Task: estimate the revM11 result for Rb3TaSeTe3 (R3m) (on the lattice of K3TaSeTe3).
Answer: computed VBM–CBM gap 6.3 eV

Q: What does HSE06 give for Ba4Sn3Ge9 (Cm) (+1.6% uniaxial strain along [001], other dimensions held)?
A: The computed VBM–CBM gap is 0.0 eV.

Task: estimate the rev-vdW-DF2 result for BiSb2Te3 (P-3m1).
Answer: computed VBM–CBM gap 0.0 eV

Task: estimate the HSE06 result for ordered Cd0.8Zn0.2S (I-4m2) (-0.8% biaxial strain in the (001) plane).
Answer: computed VBM–CBM gap 2.3 eV

Task: estimate the HSEsol result for GdAgO2 (P63/mmc).
Answer: computed VBM–CBM gap 3.8 eV

Q: What does r²SCAN+rVV10 give for TiNiAl6 (C2/m) (at 5 GPa)?
A: The computed VBM–CBM gap is 0.0 eV.

Q: What does r2SCAN give for Ga3Al3P4N2 (P3m1) (-3.6% biaxial strain in the (11-20) plane)?
A: The computed VBM–CBM gap is 0.3 eV.

Q: What does vdW-DF2 give for Ba2TiSnO6 (Fm-3m)?
A: The computed VBM–CBM gap is 2.8 eV.

Task: estimate the HSE06 result for Sn6Si3C (I-4m2).
Answer: computed VBM–CBM gap 0.0 eV

Q: What does r²SCAN+rVV10 give for C10H6Cl2N2S2 (P-1)?
A: The computed VBM–CBM gap is 2.6 eV.

Q: What does vdW-DF-cx give for Ta2B (I4/mcm) (+1.5% uniaxial strain along [100])?
A: The computed VBM–CBM gap is 0.0 eV.
When unstrained Ta2B (C16 (Al2Cu type), I4/mcm) is measured, the band gap is 0 eV (a metal, no gap).

Task: estimate the r2SCAN result for Rb4WO5 (I4).
Answer: computed VBM–CBM gap 3.5 eV

Q: What does evGW0@PBEsol give for Cu3AuS2 (R32) (+1.5% uniaxial strain along [0001]) (remark: doubtful: the step to a band edge, which was taken from another method's bands, may not hold here)?
A: The computed VBM–CBM gap is 1.6 eV.

Task: estimate the TPSS result for TaCu5 (P-62m).
Answer: computed VBM–CBM gap 0.0 eV

Task: estimate the HSE06 result for CdGaSbS (R3m) (+3% biaxial strain in the (11-20) plane, other dimensions held).
Answer: computed VBM–CBM gap 0.5 eV

Q: What does HSE06 give for MgCdHg2S4 (Pmm2) (on the lattice of MgCdHg2Se4)?
A: The computed VBM–CBM gap is 1.3 eV.

Q: What does HSE06 give for V4Pd (Fmmm) (at 12 GPa)?
A: The computed VBM–CBM gap is 0.0 eV.

Q: What does r²SCAN+D3(BJ) give for Bi2Te3-type In2Te3 (R-3m)?
A: The computed VBM–CBM gap is 0.0 eV.
Experiment gives In2Te3 (sphalerite, F-43m) a band gap of 1.04 eV.

Task: estimate the revTPSS result for beta-Nb2C (P-31m) (-3% uniaxial strain along [11-20]).
Answer: computed VBM–CBM gap 0.0 eV
As measured, unstrained NbC0.5 (alloy, orthorhombic) has a band gap of 0 eV (a metal, no gap).

Task: estimate the r²SCAN+rVV10 result for Pt2Ti2MoWS12 (C2) (on the lattice of Pt2Sn2MoWS12).
Answer: computed VBM–CBM gap 0.0 eV

Q: What does PBEsol+DMFT give for C40 CrSi2?
A: The computed VBM–CBM gap is 0.3 eV.
Experimentally, it has a band gap of 0.4 eV (hexagonal C40, quoted from earlier experiments).

Task: estimate the HSE06 result for PdCuSn6 (R-3) (on the lattice of PdAuSn6).
Answer: computed VBM–CBM gap 0.0 eV

Q: What does HSE06 give for Pb3FeNb2O9 (P-3m1) (on the lattice of Ba3FeNb2O9) (remark: doubtful)?
A: The computed VBM–CBM gap is 1.1 eV.

Q: What does B1WC give for KO (Cmce) (+0.75% uniaxial strain along [100])?
A: The computed VBM–CBM gap is 3.8 eV.